Computed values

compound & space group & system & method & result & experimental value \\
\hline
C1 Hf1 Mo1 N1 & P3m1, No. 156 & Na atom occupying a Hf lattice site (Na(Hf)), 1 out of 9 & r2SCAN & a-axis length 2.992 Å; lattice parameter c 5.738 Å; average distance from the dopant site to its 6 nearest neighbors 2.391 Å; change in cell volume per atom -0.303 % & - \\
Al1 B4 Mg1 & Immm, No. 71 & - & r2SCAN & a-axis length 3.039 Å; b-axis lattice constant 5.248 Å; lattice parameter c 6.660 Å & - \\
Li1 S2 Sc1 & R3̄m, No. 166 & - & PBE & a-axis length 3.695 Å; lattice parameter c 18.26 Å & a = 3.687 Å (powder diffraction) \\
ordered In₀.₅Al₀.₅N & Pmn2₁, No. 31 & - & PBEsol & a-axis length 3.296 Å; b-axis lattice constant 5.844 Å; lattice parameter c 5.289 Å; theoretical density 5.536 g cm⁻³; avg. NN distance rNN 1.948 Å; average distance d_avg from In to the 4 nearest atoms 2.138 Å & - \\
orthorhombic Ti₃Sn & - & - & PBE & a-axis length 5.774 Å; b-axis lattice constant 10.51 Å; lattice parameter c 4.749 Å; theoretical density 6.048 g cm⁻³; avg. NN distance rNN 2.836 Å; shortest interatomic distance 2.787 Å & a = 5.87, b = 10.37, c = 4.76 Å (93 K, powder X-ray diffraction, on the paper's own axes); Ti3Sn (P63/mmc): density 6 g/cm³ \\
In2NAs & R3m & Cd substituting for In (3-fold site), under -2% of biaxial strain in the (0001) plane (on the ordered crystal's own axes), 7.14% Cd & PBE & a-axis length 3.847 Å; lattice parameter c 20.33 Å; average distance from the dopant site to its 3 nearest neighbors 2.396 Å; change in cell volume per atom 0.306 % & - \\
ordered W₀.₅Mo₀.₅S₀.₅Se₁.₅ & P3m1, No. 156 & Sb atom occupying a Mo lattice site (Sb(Mo)), 1 out of 4 & PBE+D3(BJ) & a-axis length 3.336 Å; lattice parameter c 12.41 Å; average distance from the dopant site to its 6 nearest neighbors 2.614 Å; change in cell volume per atom 4.053 % & - \\
α-copper indium selenide & - & Sn atom occupying an In lattice site (Sn(In)), doped with 12.5% tin and biaxially strained by +1.5% in the (001) plane & PBEsol & a-axis length 5.849 Å; lattice parameter c 11.43 Å; average distance from the dopant site to its 4 nearest neighbors 2.725 Å; change in cell volume per atom 0.589 % & - \\
ordered Sn₀.₅Ge₀.₅S₀.₅Se₀.₅ & Pmc2₁, No. 26 & - & PBEsol & a-axis length 3.910 Å; b-axis lattice constant 4.217 Å; lattice parameter c 10.98 Å; theoretical density 5.544 g cm⁻³; avg. NN distance rNN 2.512 Å; shortest interatomic distance 2.384 Å & - \\
Bi1 Sb2 Sc1 Te6 & - & Ge atom occupying a Sb lattice site (Ge(Sb)) (site 1 of 2) in a sheet, 1 out of 4 & PBEsol & a-axis length 4.170 Å; b-axis lattice constant 7.312 Å; distance between the outermost atomic planes 7.274 Å; average distance from the dopant site to its 6 nearest neighbors 2.935 Å; per-atom area change ΔA/A0 -1.858 % & - \\
Hf2 N3 Ti1 & I4/mmm, No. 139 & - & PBE & a-axis length 3.152 Å; lattice parameter c 13.42 Å; theoretical density 11.13 g cm⁻³; avg. NN distance rNN 2.187 Å; average distance d_avg from Ti to the 6 nearest atoms 2.234 Å & - \\
S6 Ti2 Zr1 & P3̄m1, No. 164 & - & PBE+D3(BJ) & a-axis length 3.465 Å; lattice parameter c 16.66 Å & - \\